DFT results

Within r2SCANh, Ge₄Ra₃Se (space group I4/mcm) is found to have a calculated band gap of 1.35 eV. Within r²SCAN, AlAuGa (space group F4̄3m) is found to have a density of 8.90 g/cm³, an energy above competing phases of 3 meV/atom, a cohesive energy of 3.64 eV/atom and a states at Fermi level of 0.28 per eV per atom. Within r²SCAN, Ba₃Nb₂O₁₂SrZr₂ (space group P3̄) is found to have a volume of 14.9 Å³ per atom. Within r²SCAN, O₉Ta₃Y (space group Pmc2₁) is found to have a density of 7.52 g/cm³, an energy above competing phases of 21 meV/atom and a cohesive energy of 7.41 eV/atom. The (111) facet of FeOsSiTi (space group F4̄3m) (without spin polarization) was studied in r²SCAN (remark: may be polar), where its surface energy equals 3.24 J/m². GaNbO4 (space group C2/m) was studied in HSE06, where its static permittivity equals 15.0. Within r²SCAN, Na₂NiO₄Zn (space group P2/c) is found to have a volume of 10.0 Å³ per atom. Within r²SCAN, the (101̄1) facet of Fe₂As (diiron arsenide) (space group P6̄2m) is found to have a work function of 4.45 eV. Within r2SCAN+D4, NbTe₄Ti (space group C2/m) is found to have an energy of formation of -0.67 eV per atom. Within r²SCAN, the (110) facet of Zn₃V₂O₈ (zinc orthovanadate) (space group P2₁/c) is found to have an ionization potential of 7.65 eV. The neutral Ni vacancy (V_Ni) in NiRu (space group Pmmn) (Ni-rich conditions) was studied in r²SCAN, where its defect formation energy equals 1.70 eV. Within r2SCAN+rVV10, the (101̄) facet of O₃RhSm (space group P2₁/m) (against: water) (remark: 4f levels left out) is found to have a semilocal ionisation energy of 3.06 eV and a semilocal electron affinity of 2.02 eV. Al₂MgSe₄ (space group R3̄m) was studied in HSE06+D3, where its calculated band gap equals 2.21 eV. AlITe (space group Pnma) was studied in r2SCAN+rVV10, where its net moment equals 0.00 μB per atom. La₄O₁₂TaVZn₂ (space group P1̄) was studied in r²SCAN (remark: the magnetic order is undecided), where its net moment equals 0.10 μB per atom. Na₂NdPd₂ (space group P4/mbm) (face: (0 0 1)) was studied in a learned potential, on slabs that it relaxed and DFT didn't, where its mean surface energy of the equilibrium shape, from slabs that a learned potential relaxed and DFT didn't equals 0.44 J/m², its share of the equilibrium shape on its main form of face, from slabs that a learned potential relaxed and DFT didn't equals 75 %, its flatness of the equilibrium shape, from slabs that a learned potential relaxed and DFT didn't equals 1.79, its elongation of the equilibrium shape, from slabs that a learned potential relaxed and DFT didn't equals 1, its sphericity of the equilibrium shape, from slabs that a learned potential relaxed and DFT didn't equals 0.86 and its share of the equilibrium shape on {001}, from slabs that a learned potential relaxed and DFT didn't equals 2 %. Within r²SCAN, C₃Sc₂Tl₂Zr₂ (space group R3̄m) (without spin polarization) is found to have a density of 7.84 g/cm³, a cohesive energy of 5.89 eV/atom and a states at Fermi level of 0.172 per eV per atom. Within r²SCAN, the (112) surface of Cr4ReB3 (space group I4/mcm) is found to have a surface energy of 2.86 J/m². Li₁₀Mg₉O₂₄Ta₄ (space group P1) was studied in HSE06, where its calculated least direct gap equals 5.97 eV. Within G0W0 with spin-orbit coupling, PbSnO₃ (lead metastannate) (space group R3̄) is found to have a calculated band gap of 4.81 eV. In experiments on PbSnO3 (Fd-3m), the band gap is 2.8 eV (powder, UV-vis diffuse reflectance). Within PBEsol, La₂N₉Ti₂Zr₄ (space group C2/m) is found to have an energy of formation of -1.66 eV per atom. MgN₅Sc₃Zr (space group Cm) was studied in r²SCAN, where its net moment equals 0.00 μB per atom. LaLuO₃ (lanthanum lutetium oxide) (space group Pnma) was studied in HSE06, of the electrons alone, at long wavelengths, where its birefringence equals 0.051 and its refractive index equals 2.016. B₂C₆Ta₇ (space group P3̄m1) was studied in r²SCAN, where its energy of formation equals -0.69 eV per atom.